Simulation summary

When MnSb₂O₆ in P3̄1m, #162 is calculated with r2SCANh, the volume is 12.1 Å³/atom. Experimentally, MnSb2O6 (P-31m) has a volume of 12.16 Å³/atom (298 K, diffraction).
We ran r2SCAN+rVV10 on La₃ZnInS₇ in P6₃, #173 and found that its volume is 23.8 Å³/atom.
When Mg₅Cd₃Hf₄O₁₆ in Pm, #6 is calculated with r2SCAN+rVV10, the volume is 11.2 Å³/atom.
When Ag₄₈In₁₅P in P6̄m2, #187 is calculated with r2SCAN, the volume is 18.3 Å³/atom.
We ran rev-vdW-DF2 on Pd₂WTe₆ in P3̄1m, #162 and found that its volume is 25.6 Å³/atom.
We ran r2SCAN on SrIrO₄ in P2₁/c, #14 and found that its volume is 14.7 Å³/atom.
When NaCo₃O₆ in Cmcm, #63 is calculated with r2SCAN, the volume is 11.3 Å³/atom.
When BaSr2La2ThTe6 in P-4m2 is calculated with r2SCAN+rVV10, the volume is 35.2 Å³/atom.
When rock-salt YN in Fm-3m is calculated with r2SCAN, the volume is 14.7 Å³/atom. As measured, YN (Fm-3m) has a volume of 14.50 Å³/atom (diffraction).
We ran r2SCAN on Ba₃ScPt₂Zn₂O₃ in P4/mmm, #123 and found that its volume is 20.1 Å³/atom.
We ran HSE06 on Mg5ZnO6 in C2/m and found that its volume is 9.3 Å³/atom.
When V₂Cd₂C in P3̄m1, #164 is calculated with r2SCAN, the volume is 14.6 Å³/atom.
We ran r2SCAN on Ho2NiSn6 in Cmmm and found that its volume is 23.9 Å³/atom.
When Zr₁₂Ni₁₃Si₁₁ in Pm, #6 is calculated with r2SCAN, the volume is 14.8 Å³/atom.
When CdBe₇Ge₈N₁₆ in P1, #1 is calculated with r2SCANh, the volume is 9.6 Å³/atom.
When TaPd₂Pt in I4/mmm, #139 is calculated with r2SCAN, the volume is 15.3 Å³/atom.